Calculated properties

When Ca2CoGaO5 [P1] is calculated with r2SCAN+U, the volume is 12.1 Å³/atom.
We ran r2SCAN+U on NaTl3VCl6 [R-3m] and found that its volume is 30.2 Å³/atom.
When Mo2O5 [Cmmm] is calculated with DFT-PBEsol, the volume is 12.9 Å³/atom.
When RaNbO3 [Pm-3m] is calculated with DFT-r2SCAN, the volume is 14.2 Å³/atom.
When Li2YBS4 [I-42m] is calculated with DFT-r2SCAN, the volume is 16.8 Å³/atom.
When Lu2SnTe4 [C2/m] is calculated with r2SCAN+rVV10, the volume is 32.8 Å³/atom.
When Na4LiCoS4 [I222] is calculated with DFT-r2SCAN, the volume is 20.3 Å³/atom.
We ran DFT-r2SCAN on KP5 [Imm2] and found that its volume is 29.2 Å³/atom.
We ran DFT-r2SCAN on BaPbTc2O6 [Pmc21] and found that its volume is 12.9 Å³/atom.
When Ca2MnPoO6 [P21/m] is calculated with r2SCAN+U, the volume is 12.6 Å³/atom.
We ran DFT-r2SCAN on RbNbO3 [Imma] and found that its volume is 33.5 Å³/atom. As measured, RbNbO3 (P-1) has a volume of 17.24 Å³/atom (diffraction).
When PbBiAs2 [R3m] is calculated with DFT-r2SCAN, the volume is 27.5 Å³/atom.
We ran DFT-PBE on NiPd3Pt2Si3 [Amm2] and found that its volume is 14.1 Å³/atom.
When Cs5GdO4 [I-4] is calculated with DFT-PBE, the volume is 36.1 Å³/atom.
When Cs2NaSbF6 [Fm-3m] is calculated with DFT-r2SCAN, the volume is 18.7 Å³/atom.
We ran DFT-r2SCAN on SrSiOS2 [P212121] and found that its volume is 21.0 Å³/atom.